According to vdW-DF-C09, cubic RbCdCl3 (space group Pm-3m) (on the lattice of CsCdCl3) has a calculated E_g (direct) of 2.226 eV.
At the GLLB-SC level, CuP2SbSe6 (space group P-31c, trigonal) (+1.6% biaxial strain in the (11-20) plane) shows a calculated E_g (direct) of 1.590 eV.
According to PBE0, ordered MgS0.5Se0.5 (space group P-4m2, tetragonal) has a calculated E_g (direct) of 4.519 eV.
At the DFT (LDA) level, ordered RbBr0.75Cl0.25 (space group Im-3m, cubic) (on the lattice of Cs4Br3Cl) shows a calculated E_g (direct) of 3.569 eV.
According to HSE06@PBE, a sheet of ordered WSe1.5S0.5 (+2.4% biaxial strain in its plane) has a calculated E_g (direct) of 1.856 eV.
At the PBEsol0 level, GaAl2As3 (space group P3m1) (on the lattice of GaAl2P3) shows a calculated E_g (direct) of 3.083 eV.
At the LAK level, HfO4Sn (space group Cmmm, orthorhombic) (+0.8% biaxial strain in the (001) plane) shows a calculated E_g (direct) of 3.306 eV.
According to LDA (VWN), ordered W0.5Mo0.5Se2 (space group P-6m2, hexagonal) (+3.6% biaxial strain in the (0001) plane, other dimensions held) has a calculated E_g (direct) of 1.021 eV. Measurements on unstrained W0.5Mo0.5Se2 (alloy, P63/mmc) find a smallest direct gap of 1.6 eV (80 K, reflectance).
At the HSE03 level, O7SZr4 (space group Pmm2, orthorhombic) shows a calculated E_g (direct) of 2.565 eV.
According to DFT (LDA), W2MoO9 (space group Cmmm) has a calculated E_g (direct) of 0.993 eV.
At the DFT-HSE06 level, O9Pb3Ti2Zr (space group Cmmm, orthorhombic) shows a calculated E_g (direct) of 3.319 eV.
According to HSE06@PBE, antimony sulfide bromide (space group Pnma, orthorhombic) has a calculated E_g (direct) of 2.545 eV. When it is measured, the optical gap is 2.22 eV (optical absorption).